In the lab, unstrained PbSe (Fm-3m) shows a band gap of 0.27 eV (powder, diffuse reflectance).
Q: What does DFT-HSE06 give for rock-salt lead(II) selenide (-2.4% axial strain in the [111] direction)?
A: The calculated band gap is 0.54 eV.

Task: estimate the DFT-r2SCAN result for ScBiO3 (space group Cc) (+1.5% biaxial strain in the (001) plane).
Answer: energy relative to the unstrained cell 3.109 meV/atom and mean in-plane stress, positive in tension 2.370 GPa

Task: estimate the mBEEF result for hexagonal lithium borocarbide (space group P-6m2, no. 187).
Answer: volume 7.5 Å³/atom

Task: estimate the DFT-r2SCAN result for MnPtBr6 (space group R-3) (remark: not the ground state; without LO-TO splitting).
Answer: highest zone-center phonon 211 cm-1

Q: What does DFT-PBEsol give for tetragonal Sc3In2N5 (space group I4/mmm, no. 139) (remark: without LO-TO splitting)?
A: The highest zone-center phonon is 611 cm-1.

Q: What does PET-OMAD-S (machine-learned potential) give for PdMgSn (space group F-43m)?
A: The bulk modulus is 81 GPa.

Q: What does optB88-vdW give for cubic MgZrRu4 (space group F-43m, no. 216)?
A: The density of states within about 0.2 eV of the Fermi level is 1.212 states/eV per atom.

Q: What does DFT-PBEsol give for monoclinic ZnN6 (space group C2, no. 5) (ε_biax = -1.6% in the (001) plane)?
A: The lowest optical phonon at the zone centre (negative if imaginary) is 46.99 cm⁻¹, the mean electronic relative permittivity is 3.131 and the long-wavelength refractive index (mean over directions) is 1.769.

Q: What does LAK give for cubic MnPd2Pb (space group Fm-3m, no. 225)?
A: The magnetic moment is 1.12 μB/atom.

In the lab, YVO4 (I41/amd) shows a band gap of 3.8 eV (zircon, single crystal, optical absorption and reflectance).
Q: What does DFT-HSE06 give for zircon-type yttrium orthovanadate?
A: The calculated band gap is 4.49 eV.

Task: estimate the rSCAN result for tetragonal InB4P4Sb (space group I-4, no. 82).
Answer: volume 15.0 Å³/atom

Task: estimate the optPBE-vdW result for tetragonal Rh2PdZn3 (space group P4/mmm, no. 123).
Answer: density of states within about 0.2 eV of the Fermi level 0.435 states/eV per atom

Q: What does r2SCAN+rVV10 give for GeBi2SeTe3 (space group R3m)?
A: The lowest optical phonon at the zone centre (negative if imaginary) is 31.99 cm⁻¹.

Task: estimate the PET-OMat-S+D3(BJ) (machine-learned potential) result for Be2Cd2ZnTe5 (space group R3m).
Answer: elastic constant C44 16.81 GPa, Poisson's ratio (Hill average) 0.317, longitudinal speed of sound in a polycrystal 3.646 km/s, transverse speed of sound in a polycrystal 1.888 km/s and elastic Debye temperature 207.4 K

Q: What does DFT-r2SCAN give for rhombohedral RbYS2 (space group R-3m, no. 166)?
A: The lowest optical phonon at the zone centre (negative if imaginary) is 77.78 cm⁻¹, the mean electronic relative permittivity is 4.409, the long-wavelength refractive index (mean over directions) is 2.100 and the birefringence (extraordinary less ordinary index) is -0.206.

Q: What does DFT (LDA) give for TiIrCoAl (space group F-43m) (remark: doubtful: the smearing may have much effect on the result)?
A: The magnetic moment is 0.17 μB/atom.

Task: estimate the r2SCAN+D3(BJ)-ATM result for tetragonal CaCu2SiSe4 (space group I-42m, no. 121).
Answer: hole mass (harmonic mean over directions) 0.752 m_e

Q: What does BLYP give for orthorhombic calcium indate (space group Cmcm, no. 63) (+1.5% biaxial (100) strain at constant perpendicular cell length)?
A: The energy relative to the unstrained cell is 5.652 meV/atom and the mean in-plane stress, positive in tension is 4.226 GPa.

Q: What does DFT-r2SCAN give for monoclinic Cd3In2GaSb3S3 (space group Cm, no. 8)?
A: The mean distance from Ga to its 4 nearest neighbours is 2.537 Å and the mean distance from In to its 4 nearest neighbours is 2.707 Å.

Task: estimate the MACE-MPA-0 (machine-learned potential) result for hexagonal Y3NiIn2Al3 (space group P-62m, no. 189) (remark: without LO-TO splitting).
Answer: highest zone-center phonon 271 cm-1

Task: estimate the rVV10 result for monoclinic SrCaSc2P2O2 (space group Pm, no. 6).
Answer: formation energy -2.21 eV/atom

Q: What does DFT-r2SCAN give for monoclinic Al4BNPAs3 (space group Cm, no. 8)?
A: The formation energy is -0.32 eV/atom.

Q: What does PET-MAD-S 1.6 (machine-learned potential) give for orthorhombic V2ReCuAs2 (space group Imma, no. 74) (remark: doubtful: the cell and its end members may not have kept one structure)?
A: The energy of mixing from VCuAs and VReAs in the P4/nmm structure is -17.72 meV/atom.

Task: estimate the DFT-PBEsol result for Hg2Zn4S5Se (space group R3m) (+2% biaxial strain in the (0001) plane).
Answer: volume 22.2 Å³/atom

Task: estimate the DFT-r2SCAN result for rhombohedral Zr2VFe3 (space group R-3m, no. 166) (at 4 gigapascals) (remark: doubtful).
Answer: change in volume -3.106 %

In experiments on PbSnS2 (teallite, Pnma), the density is 6.36 g/cm³.
Task: estimate the DFT-PBEsol result for tetragonal PbSnS2 (space group P4/nmm, no. 129).
Answer: density 6.571 g/cm³, mean distance to the nearest neighbour 2.866 Å, lattice constant a 4.110 Å, lattice constant c 11.67 Å and mean distance from the Pb site to its 6 nearest neighbours 2.928 Å

Task: estimate the DFT-PBEsol result for trigonal BaFe2O6 (space group P-31m, no. 162) (remark: not the ground state).
Answer: bulk modulus 107 GPa

Task: estimate the MS-B86bl result for rhombohedral Sc2BiAsO6 (space group R3m, no. 160).
Answer: formation energy -2.24 eV/atom

Task: estimate the DFT-r2SCAN result for orthorhombic AgInAu2 (space group Pmm2, no. 25).
Answer: formation energy -0.10 eV/atom

Q: What does r2SCAN+D3(BJ) give for monoclinic Ba2SiF8 (space group C2/m, no. 12) (remark: doubtful)?
A: The hole mass (harmonic mean over directions) is 2.708 m_e.

Task: estimate the DFT (LDA) result for tetragonal TiPtAl2 (space group P4/mmm, no. 123) (remark: doubtful).
Answer: Drude plasma energy (mean over directions) 3.475 eV and Drude plasma energy (in the basal plane) 3.178 eV

Task: estimate the DFT-r2SCAN result for trigonal In3Al3Sb2As4 (space group P3m1, no. 156) (remark: without LO-TO splitting).
Answer: highest zone-center phonon 368 cm-1